Computed values

We ran HSE on In2B3N5 (I-4m2, No. 119) (P = 4 GPa) and found that its theoretical band gap is 1.74 eV. As measured, HfSe2 (P-3m1) has a band gap of 1.1 eV. We ran evGW@r2SCAN on CdI2-type hafnium diselenide and found that its theoretical band gap is 1.57 eV. We ran r²SCAN on VWFe4 (F-43m, No. 216) and found that its theoretical band gap is 0.00 eV. We ran GGA-PBEsol on CuTi2Sb3 (P-4m2) (+1.8% shear strain between [100] and [001]) and found that its theoretical band gap is 0.00 eV. When NbMo3Se3Te5 (P3m1) is calculated with r²SCAN, the theoretical band gap is 0.00 eV. We ran rev-vdW-DF2 on LiLuNiPb (F-43m) (+1.5% biaxial strain in the (001) plane, other dimensions held) and found that its theoretical band gap is 0.21 eV. When C8H6Se2 (P21/c, No. 14) is calculated with HLE17, the theoretical band gap is 2.48 eV. When CoAg (R-3m, No. 166) ((0001) plane strained biaxially by +1.6%, remaining dimensions unchanged) is calculated with r2SCAN-L, the theoretical band gap is 0.00 eV. When Au3BiO6 (Cmmm, No. 65) (fixed Cu3BiO6 cell) is calculated with revTPSS, the theoretical band gap is 0.00 eV. When ScZn3AlO6 (R3m, No. 160) ((11-20) plane strained biaxially by -2.25%, remaining dimensions unchanged) is calculated with HSE, the theoretical band gap is 4.01 eV. When Y2RePt3Si4 (P-4m2) (+4.5% biaxial strain in the (001) plane) is calculated with HISS, the theoretical band gap is 0.00 eV. We ran TPSSh on Bi3SbSeTe5 (R3m, No. 160) (P = 1 GPa) and found that its theoretical band gap is 0.66 eV. We ran DD-r2SCANH on YbH4N2 (I41/amd, No. 141) (remark: 4f levels left out) and found that its theoretical band gap is 5.47 eV. When C2H3AuClN (P21/m, No. 11) (P = 2 GPa) is calculated with r2SCAN+D3(BJ), the theoretical band gap is 3.27 eV. We ran HSE on Na2HgSnS2Te2 (Fmm2) (+1.5% uniaxial strain along [001], other dimensions held) and found that its theoretical band gap is 0.68 eV. When C5H6N2O4 (P-1, No. 2) (P = 1.5 GPa) is calculated with PBEsol+D3(BJ), the theoretical band gap is 3.06 eV. When ZrTiVN4 (Cmc21, No. 36) is calculated with HISS, the theoretical band gap is 0.00 eV. When InB3N4 (R3m, No. 160) is calculated with HSE, the theoretical band gap is 1.10 eV. When GeF4 (I-43m) (at 3 GPa) is calculated with rev-vdW-DF2, the theoretical band gap is 4.83 eV. We ran HSE on Ag2SnSiTe4 (P1, No. 1) (uniaxial strain ε = +4.5% along [010]) and found that its theoretical band gap is 0.60 eV. When NaLaTi2O6 (sodium lanthanum titanate) (P4/mmm, No. 123) (uniaxial strain ε = +1.6% along [110]) is calculated with HSEsol, the theoretical band gap is 3.32 eV. When MnNbO3 (R-3c, No. 167) is calculated with HSE, the theoretical band gap is 0.00 eV. When Pd7Cd (Fm-3m) (+2.4% biaxial strain in the (110) plane) is calculated with HSE, the theoretical band gap is 0.00 eV. When Nb2WHfO8 (Cmmm, No. 65) (fixed Nb2WTiO8 cell) is calculated with GGA-PBEsol, the theoretical band gap is 0.00 eV. We ran GFN1-xTB (tight binding) on B4P3Bi (Amm2, No. 38) and found that its theoretical band gap is 0.68 eV. When YGaB2O6 (R-3, No. 148) is calculated with TASK, the theoretical band gap is 7.05 eV. We ran r²SCAN on TiCoGe (P-62m) (+0.8% uniaxial strain along [0001]) and found that its theoretical band gap is 0.00 eV. When Zn2Si2PSb2As (C2, No. 5) is calculated with GGA-PBEsol, the theoretical band gap is 0.34 eV. We ran r²SCAN on Cd2Ge2PBi2As (P1) and found that its theoretical band gap is 0.00 eV. When TiNi4Ga3 (I4/mmm, No. 139) is calculated with GGA-PBEsol, the theoretical band gap is 0.00 eV. When La4Zn4Al3In (Pm, No. 6) (uniaxial strain ε = -0.75% along [100]) is calculated with r2SCAN+SOC, the theoretical band gap is 0.00 eV. We ran r²SCAN on ZrTiSn2Se2 (P4mm, No. 99) and found that its theoretical band gap is 0.00 eV.